Computed values

Formula & Symmetry & System & Theory & Remark & Theoretical band gap [eV] & experiment \\
\hline
trigonal Te & - & - & PBE+D4 & doubtful: so small a gap may close between the k-points & 0.03 & band gap = 0.32 eV (298 K) \\
Hf₂ZrSi₃O₁₂ & P1, #1 & - & HSE03 & - & 6.15 & - \\
CsAu₃O₂ & P-3m1, #164 & -2.25% equibiaxial strain in (10-10) & DFT (LDA) & - & 1.70 & - \\
ZrGeO₄ & Cmmm, #65 & - & GW (G0W0@PBEsol) & - & 2.90 & - \\
GeSi2O6 & C222 & +3% uniaxial strain along [010], other dimensions held & HSE06@PBE & - & 6.15 & - \\
HfZrO₄ & Pc, #7 & -2.4% biaxial (001) strain at constant perpendicular cell length & vdW-DF & - & 4.04 & - \\
Al₃V₃N₈ & R3, #146 & - & DFT (PBEsol) & - & 0.25 & - \\
ReWMo₂O₁₂ & I4mm, #107 & [001] axis strained uniaxially by +1.2% & DFT (PBEsol) & - & 0.00 & - \\
CuBiTe₂ & Pnma, #62 & - & DFT (PBE) & - & 0.21 & - \\
PtP₂SnSe₆ & C2, #5 & [001] axis strained uniaxially by +1% & GW (G0W0@PBE) & - & 1.18 & - \\
ReO3-type WO₃ & - & +1.6% equibiaxial strain in (001) & HSE06@PBE & - & 2.07 & unstrained WO3 (P21/c): band gap = 2.75 eV (crystalline) \\
MnCoB & Fmmm, #69 & - & DFT (LDA) & - & 0.00 & - \\
BiFeO3 & P4mm & - & PBE+U & not the ground state & 1.14 & - \\
rock-salt MnS & - & under 3 GPa pressure & HSEsol & not the ground state & 0.00 & - \\
La2FeSiO6 & P4/mmm & - & DFT (PBE) & - & 0.00 & - \\
InGaTe₂ & I222, #23 & -4.5% equibiaxial strain in (001) & HSEsol & - & 0.33 & - \\
Cd₄MgSe₅ & I-4m2, #119 & - & hybrid DFT (HSE06) & - & 1.85 & - \\
Ge₃Si & P3m1, #156 & [0001] axis strained uniaxially by -1.5% & GFN1-xTB (tight binding) & doubtful: so small a gap may close between the k-points & 0.10 & - \\
Ti₃Ni₃GeSi₂ & P-62m, #189 & constrained to the Ti₃Pt₃GeSi₂ lattice & DFT (PBEsol) & - & 0.00 & - \\
CsPbBrCl₂ & P4/mmm, #123 & [001] axis strained uniaxially by +2.25% & LDA (VWN) & - & 1.44 & unstrained CsPbBrCl2 (alloy, Pnma): band gap = 2.88 eV \\
Zr2V2WRe & C2/m & - & DFT (r2SCAN) & - & 0.00 & - \\
Al₂PSb & R3m, #160 & +1.6% biaxial (0001) strain at constant perpendicular cell length & hybrid DFT (HSE06) & - & 1.01 & - \\
tetragonal SrTiO₃ & - & - & mBJ & - & 2.91 & band gap = 3.2 eV (single crystal, 4.2 K, spectroscopic ellipsometry) \\
CsBaI₃ & Pm-3m, #221 & constrained to the CsPbI₃ lattice & HSE06@PBE & - & 4.55 & - \\
GaS & R-3m & - & DFT (PBE) & - & 1.51 & GaS (3-layer polytype, R-3m): band gap = 2.55 eV (film, room-temperature photoluminescence) \\
Hf₃GeO₈ & Amm2, #38 & constrained to the Hf₃ZrO₈ lattice & HSEsol & - & 3.31 & - \\
InB₂AlN₄ & P-4m2, #115 & - & HSEsol & - & 3.12 & - \\
Cs₂SnCl₆ & Fm-3m, #225 & - & AM05 & - & 2.52 & band gap = 3.9 eV (vacancy-ordered double perovskite) \\
CdBi₄Te₇ & P-3m1, #164 & under 4 GPa pressure & rev-vdW-DF2 & doubtful: the gap is so narrow that the bands may be crossed or inverted & 0.12 & - \\
La₃AgGeS₇ & P6₃, #173 & -2% equibiaxial strain in (0001) & HSE06@PBE & - & 3.31 & unstrained La3AgGeS7 (hexagonal, P63): band gap = 2.5 eV \\
ZrTiO₄ & P4/nbm, #125 & - & B3LYP & - & 4.76 & ZrTiO4 (alloy, Pbcn): band gap = 3.65 eV (diffuse reflectance at room temperature) \\
SrCaSn2O6 & Pmma & Pmma order with 67% unlike pairs & DFT (PBE) & - & 2.13 & - \\